With GW (G0W0@PBE), we obtain for Ga2PSb (P-4m2) a calculated smallest direct gap of 0.734 eV. Calculations on Ga$_{2}$Al$_{2}$PSb$_{3}$ (Pm, No. 6) with DFT-LDA (remark: doubtful: it includes the strain energy of another functional's geometry) yield a formation energy per atom of -0.2 eV/atom. Calculations on CsRbCu$_{2}$Hf$_{2}$N$_{4}$ (I-42m, No. 121) with HSEsol yield a calculated band gap E$_{g}$ of 1.2 eV. Calculations on Zr$_{2}$CoCu (Pm, No. 6) (+1.5% [001] uniaxial strain, lateral dimensions fixed) with SevenNet-l3i5 (machine-learned potential) yield a strain energy E$_{s}$ of 1.571 meV per atom and an applied uniaxial stress (σ > 0 for tension) of 1.876 GPa. Calculations on Ba2TaTiO6 (Fm-3m) with DFT (PBEsol) (remark: without LO-TO splitting) yield a highest optical phonon frequency at Γ of 735 cm⁻¹. In the lab, unstrained ZnS (8H, P63mc) shows a band gap of 3.83 eV. Calculations on 8H-ZnS (P63mc) (-4.5% biaxial strain in the (0001) plane) with HSE06@PBE yield a calculated band gap E$_{g}$ of 3.3 eV. With DFT (PBE), we obtain for Al$_{7}$PAs$_{6}$ (Imm2, No. 44) ((001)-plane biaxial strain: +0.5%) a lattice parameter along the a axis of 4.055 Å, a cell length b of 28.37 Å, a unit-cell edge length c of 5.671 Å, a mass per unit volume of 3.407 g/cm³, a mean nearest-neighbour (NN) spacing of 2.460 Å and a minimum first-shell distance around As of 2.478 Å. With PBE+rVV10L, we obtain for ScCu2 (I4/mmm) (+0.8% biaxial strain in the (001) plane) a volume per atom of 15 Å³/atom. Calculations on NaSbBr2Cl2 (Pm) (+3% biaxial strain in the (100) plane) with PBE+D3(BJ) yield a lattice parameter along the a axis of 6.426 Å, a cell length b of 4.182 Å, a unit-cell edge length c of 7.372 Å, a mass per unit volume of 3.414 g/cm³, a mean nearest-neighbour (NN) spacing of 2.741 Å and a minimum first-shell distance around Cl of 2.645 Å. With DFT (PBEsol), we obtain for TlAlPAs (P3m1, No. 156) a formation energy per atom of -0.1 eV/atom. Measurements on MoN (B1, Fm-3m) find a = 4.24 Å (film, after annealing at 6 GPa and 1200 C, minority phase, X-ray diffraction). Measurements on MoN (hexagonal) find a density of 9.2 g/cm³ (298 K). Calculations on B1-MoN (Fm-3m) with DFT (PBEsol) yield a mass per unit volume of 9.257 g/cm³, a mean nearest-neighbour (NN) spacing of 2.144 Å, a lattice parameter along the a axis of 4.289 Å and an average Mo-site bond length (6 nearest neighbors) of 2.144 Å. With DFT (PBEsol), we obtain for TaWCN (R3m) (+3% uniaxial strain along [0001]) a density of states within about 0.2 eV of the Fermi energy of 0.301 states/eV per atom, an average Fermi velocity of 6.743 10⁵ m/s, a strain energy E$_{s}$ of 8.996 meV per atom and an applied uniaxial stress (σ > 0 for tension) of 8.956 GPa. With DFT (r2SCAN), we obtain for LiTl$_{2}$FeF$_{6}$ (Fm-3m, No. 225) a magnetic moment per atom of 0.0 μB per atom. Calculations on Al4PAs3 (Amm2) with DFT-LDA yield an electron effective mass m* of 0.30 m_e. With DFT (r2SCAN), we obtain for hexagonal hafnium diboride (uniaxial strain ∥ [0001]: +1.6%) a density of states within about 0.2 eV of the Fermi energy of 0.096 states/eV per atom, a strain energy E$_{s}$ of 3.226 meV per atom and an applied uniaxial stress (σ > 0 for tension) of 6.612 GPa. With TPSS, we obtain for In7P (P-6m2) a volume per atom of 25 Å³/atom. With SevenNet-0 (machine-learned potential), we obtain for Ca$_{3}$BaO (Pm-3m, No. 221) (remark: without LO-TO splitting) a highest optical phonon frequency at Γ of 182 cm⁻¹. When ZnSiO3 (high-pressure P21/c clinopyroxene) is measured, the bulk modulus is 68 GPa (high-pressure phase, K0 referred to zero pressure). With rigid-ion Morse (force field), we obtain for ZnSiO3 (R32) an incompressibility of 220 GPa. With PBE+D3(BJ), we obtain for VWN$_{2}$Se$_{2}$ (P4/mmm, No. 123) ((001)-plane biaxial strain: +3%) a magnetic moment per atom of 0.2 μB per atom. With DFT-LDA, we obtain for BiAlSb$_{2}$Te$_{6}$ (R3m, No. 160) a density of states within about 0.2 eV of the Fermi energy of 0.065 states/eV per atom. With r²SCAN+D4, we obtain for BaBiO2Cl (Cmcm) (+2% biaxial strain in the (001) plane) a directionally averaged hole effective mass (harmonic mean) of 2.954 m_e, a strain energy E$_{s}$ of 4.527 meV per atom and an average of the two in-plane principal stresses (tension taken as positive) of 1.585 GPa. Calculations on WSeTe (P3m1) (at 2 GPa) with PBE+D3(BJ) yield a volume per atom of 21 Å³/atom. With HSE06@PBE, we obtain for defect chalcopyrite cadmium gallium telluride (I-4, No. 82) a calculated band gap E$_{g}$ of 1.7 eV. With MACE-MPA-0 (machine-learned potential), we obtain for Hf4TiC5 (Immm) (remark: without LO-TO splitting) a highest optical phonon frequency at Γ of 662 cm⁻¹. Calculations on NaMnP (P4/nmm, No. 129) with MACE-MPA-0 (machine-learned potential) yield a formation energy per atom of -0.5 eV/atom. Calculations on RuCo2PtSi8 (R3m) (-1% biaxial strain in the (0001) plane) with SevenNet-0 (machine-learned potential) yield a strain energy E$_{s}$ of 0.785 meV per atom and an average of the two in-plane principal stresses (tension taken as positive) of -0.924 GPa. Calculations on Ir2PtNiSi4 (Pm) with WC yield a density of states within about 0.2 eV of the Fermi energy of 0.198 states/eV per atom. Calculations on MoRu (P-6m2, No. 187) (+1.6% (0001) biaxial strain, out-of-plane dimension fixed) with DFT (PBE) yield a density of states within about 0.2 eV of the Fermi energy of 1.026 states/eV per atom, an average Fermi velocity of 4.510 10⁵ m/s, a strain energy E$_{s}$ of 15.00 meV per atom and an average of the two in-plane principal stresses (tension taken as positive) of 9.425 GPa. Calculations on Ga$_{3}$Al$_{3}$N$_{4}$Sb$_{2}$ (P3m1, No. 156) with rev-vdW-DF2 yield a volume per atom of 16 Å³/atom. Measurements on unstrained InS (orthorhombic, Pnnm) find an electron mass of 0.4 m_e. Calculations on indium monosulfide (C2/m, No. 12) (+1% (001) biaxial strain, out-of-plane dimension fixed) with rev-vdW-DF2 yield an electron effective mass m* of 0.27 m_e. In experiments on unstrained YCu5 (P6/mmm), the volume is 14.76 Å³/atom (diffraction). Calculations on CaCu5-type YCu$_{5}$ (P6/mmm, No. 191) ((0001)-plane biaxial strain: -1.5%) with PET-OMat-S (machine-learned potential) yield a volume per atom of 15 Å³/atom. With DFT (PBE), we obtain for HfTi7N8 (P2/m) (-1.5% biaxial strain in the (100) plane) a calculated band gap E$_{g}$ of 0.0 eV.